Computed values

Within rev-vdW-DF2, tetragonal Ta3S2 (space group I4/mmm, #139) is found to have a volume of 17.0 Å³ per atom. Measurements on Ta3S2 (Aem2) find a volume of 18.05 Å³/atom (diffraction).

a (001)-oriented perovskite InCrO3 surface (slab thickness = 7.7 Å) was studied in PBEsol+DMFT (remark: not the ground state), where its largest lasting moment of a d shell in the paramagnet equals 2.909 μB and its largest instantaneous moment of a d shell equals 3.046 μB.

Within HISS, a neutral Ta-on-Fe antisite in Ta4FeCo (space group I422) (24-atom cell) is found to have a density of states within about 0.4 eV of the Fermi level of 0.578 states/eV per atom.

a (100)-oriented tetragonal SrCaSi4 surface (space group I-4m2, #119) (slab thickness = 4.3 Å) was studied in PBEsol, where its surface energy equals 0.96 J/m².

Within optB88-vdW, the (010) surface of orthorhombic elemental manganese (Mn) (space group Cmcm, #63) (slab thickness = 13.7 Å) (remark: doubtful: it includes the strain energy of another functional's geometry) is found to have a surface energy of 3.35 J/m².

P replacing As (P_As) in orthorhombic RbAu2AsS4 (space group I222, #23) (1/4 substitution) was studied in DD-r2SCANH, where its theoretical widest gap near the Fermi level equals 2.638 eV and its theoretical gap between filled and empty levels equals 2.638 eV.

A neutral missing N atom (V_N) in rhombohedral Ba6AgN (space group R-3, #148) (32-atom supercell) was studied in PBEsol, where its density of states within about 0.4 eV of the Fermi level equals 1.199 states/eV per atom.

Within SG4, Sr4Al3Ga3 (space group Amm2) (remark: doubtful: the cell and its end members may not have kept one structure) is found to have an energy of mixing from Sr2Ga3 and Sr2Al3 in the Cmcm structure of 0.142 meV/atom.

N replacing S (N_S) in tetragonal Mn2GeS4 (space group I4_1/amd, #141) (1/16 substitution) was studied in r2SCAN, where its density of states within about 0.4 eV of the Fermi level equals 0.519 states/eV per atom, its spin polarisation near the Fermi level equals 12.30 %, its net spin moment of the cell equals 29.18 μB and its largest spin moment on one atom equals 3.659 μB.

Within r2SCAN, S replacing N (S_N) (site 3 of 4) in orthorhombic Hf2CN (space group Pmm2, #25) (1/8 substitution) is found to have a density of states within about 0.4 eV of the Fermi level of 0.203 states/eV per atom.

trigonal TiTaW2 (space group P-3m1, #164) was studied in r2SCAN+SOC, where its density of states within about 0.4 eV of the Fermi level equals 0.989 states/eV per atom.

Within HSE06, monoclinic Ti2Ta3Si4 (space group P2_1/c, #14) is found to have a formation energy of -0.74 eV per atom.